First-principles data

Within r²SCAN+rVV10, GeSbCl (P3m1) is found to have a formation energy from the elements of -0.38 eV atom⁻¹. YOBr (P4/nmm) was studied in HSE06 hybrid DFT, where its calculated E$_{gap}$ equals 5.78 eV. In experiments on Ti5Ga4 (P63/mcm), the volume is 16.21 Å³/atom (diffraction). Ti$_{5}$Ga$_{4}$ (P6$_{3}$/mcm) was studied in r2SCAN meta-GGA, where its cell volume per atom equals 16.0 Å³/atom. PtGeTe (Pca21) (temperature: 600, bands: hse06, carriers: holes, doping: 19) was studied in r²SCAN's bands fitted to HSE06's (with spin-orbit coupling), where its E$_{g}$ used (HSE06+SOC) equals 0.32 eV. NaZnNi$_{2}$O$_{4}$ (C2/m) (compare: mixture) was studied in DFT-LDA, where its DFT-LDA atomic volume equals 9.00 Å³/atom, its E$_{f}$ (LDA) equals -1.262 eV atom⁻¹ and its highest LDA on-site magnetic moment equals 1.15 μ_B. MgZrF$_{6}$ (R$\bar{3}$) was studied in HSE06 hybrid DFT, where its calculated direct band gap equals 9.25 eV. Within r2SCAN meta-GGA, MgPdAs (F$\bar{4}$3m) is found to have a resistivity ρ at 300 K of 24.2 μΩ cm. Within DFT (PBEsol), Li$_{2}$PtNbO$_{2}$ (P$\bar{6}$m2) is found to have a magnetic moment per atom of 0.00 μ_B/atom. Within a Pourbaix diagram (r²SCAN+rVV10, with tabulated energies of ions and oxides), Ba4Mg21Te5 (P321) (pH: 7) is found to have a thermodynamic driving force for aqueous decomposition at pH 7 and a potential of 0 V of 3.11 eV atom⁻¹, a proportion of atoms other than O and H forming aqueous or gaseous species at 0 V and pH 7 of 83 % and a volume ratio of oxygen-containing solid products to the parent phase at pH 7 and 0 V of 0.0. Within r2SCAN meta-GGA, LaTiSbO$_{6}$ (P312) is found to have a calculated E$_{gap}$ of 3.47 eV. Within r²SCAN+rVV10, Lu$_{2}$SbI$_{2}$ (P$\bar{3}$m1) is found to have a volumetric mass density of 7.42 g/cm3, a cohesive energy E$_{c}$ of 4.30 eV atom⁻¹ and a DOS at the Fermi level of 0.271 per eV per atom. As measured, GaSe (phase not stated) has a hole mass of 0.5 m_e (density-of-states, approximate value, p-type, Hall constant). γ′-GaSe was studied in r²SCAN+rVV10, averaged at 300 K, where its ⟨m$_{h}$*⟩ equals 0.36 m0. RbCuO (Cmcm) was studied in rev-vdW-DF2, where its volumetric mass density equals 3.87 g/cm3 and its energy above the convex hull of competing phases equals 13 meV/atom. Within r2SCAN meta-GGA, LiAl(TeO3)2 (P21/c) is found to have a cell volume per atom of 11.6 Å³/atom. YAgZnAsP (P3m1) was studied in r2SCAN meta-GGA, where its volumetric mass density equals 6.06 g/cm3 and its cohesive energy E$_{c}$ equals 3.74 eV atom⁻¹. CrSeI (F$\bar{4}$3m) was studied in r2SCAN meta-GGA, where its magnetic moment per atom equals 1.00 μ_B/atom. BaYTe2 (P63/mmc) (wavelength: 633, thickness: 200) was studied in PBEsol, from the optical spectrum, where its plasma frequency ω$_{p}$ of the free electrons equals 3.36 eV. Tl$_{3}$NbO$_{4}$ (P$\bar{3}$) was studied in r2SCAN meta-GGA, where its calculated E$_{gap}$ equals 3.31 eV. CrB-type CaSi was studied in linear response in PBEsol, where its electron-phonon mass enhancement parameter λ equals 0.25. Within HSE06 hybrid DFT, AlSbO$_{4}$ (P2$_{1}$2$_{1}$2) is found to have a cell volume per atom of 10.0 Å³/atom. Within r²SCAN+rVV10, Cs2NiP (P-3m1) is found to have a cell volume per atom of 32.9 Å³/atom. Within an independent-particle absorption spectrum with spin-orbit coupling (r²SCAN, with HSE06's shift), InTe (P6$_{3}$/mmc) (gap: HSE06, wavelength: 589, thickness: 500) is found to have a calculated energy of the absorption threshold above the fundamental gap, including spin–orbit interaction of 0.20 eV, a refractive index at 589 nm including spin-orbit coupling of 3.57 and a birefringence at 589 nm with SOC of 0.120. Nd$_{2}$UO$_{6}$ (P$\bar{3}$m1) was studied in r2SCAN meta-GGA (remark: 4f moments left out), where its magnetic moment per atom equals 0.00 μ_B/atom. Within r2SCAN meta-GGA, Pb3Zn17S17 (P3m1) is found to have a volumetric mass density of 4.94 g/cm3, an energy above the convex hull of competing phases of 16 meV/atom, a cohesive energy E$_{c}$ of 3.15 eV atom⁻¹ and a DOS at the Fermi level of 0.05 per eV per atom.